{"formula": "LuTiNO2", "sg": "I212121, No. 24", "xc": "HSE06", "cell volume per atom [Å³/atom]": 11.2}
{"formula": "InBi", "sg": "P4/nmm", "case": "+2.4% biaxial strain in the (001) plane", "xc": "LDA", "cell volume per atom [Å³/atom]": 28.7, "measured": "unstrained InBi (P4/nmm): volume 29.88 Å³/atom (diffraction)"}